Calculated properties

Pb2CdSe2Te (space group P3m1) was studied in PBEsol, where its volume equals 27.8 Å³ per atom. HfSn2C3 (hafnium tin carbide) (space group P3m1) was studied in r²SCAN, where its formation energy equals 0.32 eV per atom. Within PBEsol, TiMnPb (space group P63/mmc) (remark: doubtful) is found to have a density of states within about 0.2 eV of the Fermi level of 0.892 states/eV per atom, a spin polarisation near the Fermi level of -23.57 %, an elastic constant C11 of 134.3 GPa, an elastic constant C12 of 156.4 GPa, an elastic constant C13 of 37.44 GPa and an elastic constant C33 of 184.0 GPa. Ga2O3 (space group Pbcn) (+1% biaxial strain in the (010) plane) was studied in HSE06, where its lattice constant a equals 7.423 Å, its lattice constant b equals 4.955 Å, its lattice constant c equals 5.156 Å, its density equals 6.564 g/cm³, its mean distance to the nearest neighbour equals 1.934 Å and its shortest distance from Ga to its first shell of neighbours equals 1.933 Å. In experiments on unstrained Ga2O3 (corundum, R-3c), the density is 6.44 g/cm³ (calculated from unit cell). Within PBE0, rhombohedral perovskite LaCrO3 (remark: not the ground state) is found to have a volume of 11.7 Å³ per atom. Measurements on LaCrO3 (R-3c) find a volume of 11.79 Å³/atom (diffraction). Y3GaN (yttrium gallium nitride) (space group Pm-3m) (uniaxially strained by -0.8% along [001]) was studied in r²SCAN, where its resistivity from phonons at 300 K (in the basal plane) equals 27.02 μΩ cm, its resistivity from phonons at 300 K (along c) equals 27.16 μΩ cm, its electron-phonon coupling constant λ equals 0.243 and its electrons' mean free path at 300 K equals 8.638 nm. InGaTe2 (space group R-3m) was studied in HSE06, where its formation energy equals -0.29 eV per atom. Cs2MoO2S2 (space group C2/c) ((001)-plane biaxial strain: -3.6%, cell clamped out of plane) was studied in r²SCAN, where its mean distance to the nearest neighbour equals 2.234 Å, its shortest distance from Cs to its first shell of neighbours equals 2.983 Å and its longest distance from Cs to its first shell of neighbours equals 3.031 Å. orthorhombic GeS was studied in rVV10, where its lowest optical phonon at the zone centre (negative if imaginary) equals 41.11 cm⁻¹. Si5C4Ge (space group I-4) was studied in PET-MAD-S 1.6 (machine-learned potential), where its formation energy equals 0.01 eV per atom. Ba3MoO6 (barium molybdenum oxide) (space group C2/m) (+1.5% equibiaxial strain in (001)) was studied in HISS+SOC, where its calculated band gap equals 4.06 eV. Na2ThP2 (sodium thorium phosphide) (space group P-3m1) (uniaxially strained by +1.5% along [0001]) was studied in PET-OMat-S+D3(BJ) (machine-learned potential), where its volume equals 23.9 Å³ per atom. In5PSb4 (space group Imm2) was studied in PET-MAD-S 1.6 (machine-learned potential) (remark: without LO-TO splitting), where its highest zone-center phonon frequency equals 296 cm⁻¹. Heusler HfPd2Sn ((001)-plane biaxial strain: +1.6%, cell clamped out of plane) was studied in HSE06 (remark: without LO-TO splitting), where its highest zone-center phonon frequency equals 137 cm⁻¹. RuPdSi2 (ruthenium palladium silicide) (space group P4/mmm) was studied in PET-OMAD-S (machine-learned potential), where its lowest optical phonon at the zone centre (negative if imaginary) equals 56.03 cm⁻¹. Ti5NbN6 (titanium niobium nitride) (space group P-3m1) was studied in PBEsol, where its bulk modulus equals 306 GPa. Within HSE06, InGa5AlP7 (indium gallium aluminum phosphide) (space group R3m) is found to have a volume of 21.1 Å³ per atom. Within HISS+SOC, As4Te5 (space group P2_1/m) is found to have a calculated smallest direct gap of 1.218 eV. Cu3Ge (copper germanide) (space group I4/mmm) was studied in r²SCAN, where its resistivity at 300 K equals 7.4 μΩ cm. Within PET-OMAD-S (machine-learned potential), Sc3InGa2N6 (scandium indium gallium nitride) (space group P3m1) is found to have a volume of 10.8 Å³ per atom. Within PBEsol+D3(BJ), Hg3STe2 (space group Imm2) is found to have a shear modulus (Hill average) of 12.34 GPa, a Young's modulus (Hill average) of 34.35 GPa, a transverse speed of sound in a polycrystal of 1.247 km/s and an elastic Debye temperature of 133.6 K. Within MS-B86bl, NbWRuC3 (niobium tungsten ruthenium carbide) (space group Amm2) is found to have a density of states within about 0.2 eV of the Fermi level of 0.274 states/eV per atom. Within PBEsol, NiSc2O (nickel scandium oxide) (space group R3m) is found to have a formation energy of -1.57 eV per atom. BiSbSeTe2 (space group P2/m) was studied in r2SCAN+rVV10, where its calculated band gap equals 0.32 eV.